Calculated properties

Compound; Symmetry; Case; Functional; Remark; Result; lab value
orthorhombic InBiO4; Cmmm; point defect N_O (next to 2 Bi and 1 In), 1 out of 16; r²SCAN; -; substitutional energy 4.3 eV; -
monoclinic PdSnSe4; C2/m; point defect As_Se (next to 2 Pd and 1 Sn), 1 out of 24; r²SCAN; -; theoretical HOMO-LUMO energy gap ΔEHL 0.000 eV; -
monoclinic MgZnPb4Sn2Se4S4; Pm; -; PET-OMat-S (machine-learned potential); -; frequency of the highest optical mode at Γ in the computed cell 272.4 1/cm; -
L12 CrPt3; Pm-3m; Rh substituting for Cr, 1 in 8; r²SCAN; doubtful; "cell parameter a 3.899 Å; average bond length at the dopant site (12 nearest neighbors) 2.766 Å; change in cell volume per atom 0.368 %"; -
monoclinic Y2Ag2ZrTiS8; C2/m; -; GGA-PBEsol; doubtful: the gap is so narrow that the bands may be crossed or inverted; theoretical VBM–CBM gap 0.1 eV; -
KNa2P; Pmmn; (010) surface, 9.6 Å film; GGA-PBEsol; -; theoretical minimum direct energy gap 0.418 eV; -
trigonal NiAuSnSb; P3m1; (11-20) surface, 6.2 Å thick film; optB86b-vdW; doubtful: it includes the strain energy of another functional's geometry; specific surface energy 1.0 J/m²; -
monoclinic MgMoF6; C2/m; two-dimensional crystal, 2-layer; r²SCAN+D3(BJ)-ATM; -; maximum local spin moment 1.263 μ_B; -
monoclinic Sc4GeCBi; P21/m; point defect Ge_i×, 28 atoms per supercell; r²SCAN; -; largest displacement magnitude among host-lattice atoms 1.157 Å; -
cubic MgNbFeNi; F-43m; -; PET-OMat-S (machine-learned potential); -; volume per atom 14 A^3/atom; -
tetragonal BeTe; P42/mnm; -; SCAN; -; "theoretical largest energy gap near the Fermi level 2.209 eV; theoretical HOMO-LUMO energy gap ΔEHL 2.209 eV"; BeTe (zincblende, F-43m): band gap = 2.7 eV
trigonal MgCd2Zn3S6; P3m1; -; DD-RSH-CAM; -; "theoretical largest energy gap near the Fermi level 3.166 eV; theoretical HOMO-LUMO energy gap ΔEHL 3.166 eV"; -
thortveitite-type In2Ge2O7; C2/m; point defect Cr_In, 1 out of 6; B3LYP; -; "theoretical largest energy gap near the Fermi level 3.431 eV; theoretical HOMO-LUMO energy gap ΔEHL 3.431 eV; total spin magnetic moment of the cell 3 μ_B; maximum local spin moment 2.613 μ_B"; undoped In2Ge2O7 (C2/m): band gap = 4.43 eV
cubic Ti3Pt; Pm-3n; point defect Au_Pt, 1 out of 8; r²SCAN-L; doubtful: it includes the strain energy of another functional's geometry; substitutional energy 1.2 eV; -
orthorhombic Cs2LiSb; Cmcm; (0 1 0) surface, 13.1 Å thick film; HISS; -; ionization potential (IP) 2.7 eV; -
Cs6Sn2Bi5Sb; P1; -; GGA-PBEsol; doubtful: it relaxed to a cell whose proportions differ from the given one's by over 8%; formation energy per atom -0.4 eV/atom; -
Ti2InAl; P4/mmm; -; MACE-MPA-0 (machine-learned potential); -; frequency of the lowest Γ-point optical mode (negative values denote imaginary frequencies) 108.7 1/cm; -
tetragonal TiRhPtAu; I-4m2; point defect Ga_Au, 1 out of 8; vdW-DF-cx; doubtful: it includes the strain energy of another functional's geometry; substitutional energy -1.4 eV; -
orthorhombic Ca2IrPdZn; Imm2; (1 0 0) surface, 8.3 Å thick film; r²SCAN-L; -; WF 3.2 eV; -
Cd5ZnS6; Pm; neutral Cd vacancy (site 5 of 5), 24-atom cell, from the pure elements; r²SCAN; -; formation energy 4.4 eV; -
hexagonal MgScGa; P-62m; (10-10) surface, 6.0 Å thick film; r²SCAN; -; density of states N(E) averaged over approximately EF ± 0.2 eV 0.960 states/eV per atom; -
Cs2TiClBr5; I4mm; (100) surface, 14.9 Å film; HSE; -; ionization potential (IP) 7.1 eV; -
U2SbN2; P-3m1; (11-20) surface, 7.6 Å film; MACE-MPA-0 (machine-learned potential); -; specific surface energy 1.1 J/m²; -
rhombohedral CoPt2Cu2; R3m; (11-20) surface, 6.7 Å thick film; HSE; doubtful: it includes the strain energy of another functional's geometry; specific surface energy 1.8 J/m²; -
orthorhombic Zn2ZrGe2; Cmcm; (0 0 1) surface, 3.8 Å thick film; HISS; doubtful: it includes the strain energy of another functional's geometry; specific surface energy 1.3 J/m²; -
wolframite-type NiMoO4; P2/c; Pb substituting for Ni, 1 in 4; GGA-PBEsol; not the ground state; "theoretical largest energy gap near the Fermi level 0.311 eV; theoretical HOMO-LUMO energy gap ΔEHL 0.311 eV"; undoped NiMoO4 (P2/c): band gap = 1.7 eV (polycrystal, 295 K, optical reflectance edge)
GaSe; -; point defect S_Se (site 1 of 3) in a sheet, 1 out of 18; BLYP+D3(BJ); doubtful: it includes the strain energy of another functional's geometry; substitutional energy -0.4 eV; -
hexagonal Hf6ZrTi2; P6/mmm; (10-10) surface, 12.6 Å thick film; r²SCAN; -; "avg. NN distance rNN 2.839 Å; vertical distance between the film's topmost and bottommost nuclei 11.39 Å; separation of the closest pair of atoms 2.565 Å"; -
orthorhombic Rb2AgNbS4; Fddd; (0 1 0) surface, 10.1 Å thick film; HSE; -; CBM depth below vacuum 3.1 eV; -
tetragonal MnGa3; P42/mnm; -; r²SCAN; -; incompressibility 108 GPa; -
Ti3NbC2N2; R3m; (11-20) surface, 4.6 Å film; r²SCAN; -; density of states N(E) averaged over approximately EF ± 0.2 eV 0.435 states/eV per atom; -
tetragonal HfSb2; I4/mcm; (1 0 1) surface, 11.3 Å thick film; GGA-PBEsol; -; specific surface energy 1.2 J/m²; -